First-principles data

Q: What does BEEF-vdW give for Co7Pd3 (space group P-6m2)?
A: The net spin moment of the cell is 38.95 μB and the largest spin moment on one atom is 1.908 μB.

Task: estimate the r²SCAN result for a neutral Va_Ba center (site 2 of 2) in Ba3MnO9Ti2 (space group P-3m1) (relative to the pure elements, supercell of 30 atoms).
Answer: defect formation energy 9.47 eV

Task: estimate the r²SCAN result for a neutral Va_N center in Hf4N4Zr (space group I4/m) (supercell of 36 atoms).
Answer: mean outward shift of the defect site's first shell of neighbours 0.027 Å and largest shift of a host atom 0.093 Å

Q: What does r²SCAN give for the (110) surface of MgAg8Sn2 (space group C2/m) (7.9 Å film)?
A: The mean distance to the nearest neighbour is 2.817 Å, the distance between the film's outermost nuclei is 7.032 Å and the shortest distance between two atoms is 2.718 Å.

Task: estimate the r²SCAN result for GeSn3Y3 (space group Cmcm).
Answer: mean distance from Sn to its 8 nearest neighbours 3.125 Å

Q: What does r2SCAN+D3(BJ) give for Hf3TiO8 (space group Immm)?
A: The volume is 11.9 Å³ per atom.

Q: What does HSE06 give for a P_Se center (site 4 of 4) in a sheet of Se8TaZr3 (6.25% P-doped)?
A: The density of states within about 0.4 eV of the Fermi level is 0.204 states/eV per atom.

Q: What does LDA give for Te substituting for As (next to 3 Al and 1 In) in In4Al3As7 (space group Imm2) (1 in 14)?
A: The calculated gap between filled and empty levels is 0.000 eV.

Q: What does TM give for the (110) surface of RuPtZnAl (space group F-43m) (17.0 Å film) (remark: doubtful: it includes the strain energy of another functional's geometry)?
A: The surface energy is 2.44 J/m².

Task: estimate the HSE06 result for a (101)-oriented surface of Ni4Rh5 (space group I4/mmm) (13.2 Å thick) (remark: doubtful: it includes the strain energy of another functional's geometry).
Answer: surface energy 1.85 J/m²

Task: estimate the HSE06+D3 result for a two-dimensional (2D) nanosheet of Ag2Cl6Hf (space group P-31m) (N = 3 layers) (remark: doubtful: the cell may not be fully relaxed).
Answer: electron affinity 3.88 eV

Task: estimate the GGA-PBEsol result for a neutral Va_Ru center (13-fold site) in Ge2NbRu3 (space group P4/mmm) (relative to the pure elements, supercell of 24 atoms).
Answer: defect formation energy 1.75 eV

Task: estimate the r²SCAN result for Ba2Bi2Zn (space group Cmc21).
Answer: volume 38.5 Å³ per atom
When Ba2Bi2Zn (Ibam) is measured, the volume is 36.96 Å³/atom (200 K, diffraction).

Q: What does r2SCAN+SOC give for Se5V (space group Cmcm) (remark: doubtful: the k-mesh, or the interpolation on it, may be too coarse)?
A: The density of states within about 0.4 eV of the Fermi level is 0.188 states/eV per atom.

Task: estimate the HSEsol result for BaLi2SiTe4 (space group I-42m).
Answer: calculated band gap 1.34 eV

Q: What does LDA give for a neutral Zr-on-Zn antisite in Zr5Zn2Sn (space group Fmmm) (32-atom cell, from the pure elements) (remark: doubtful: it includes the strain energy of another functional's geometry)?
A: The defect formation energy is 0.20 eV.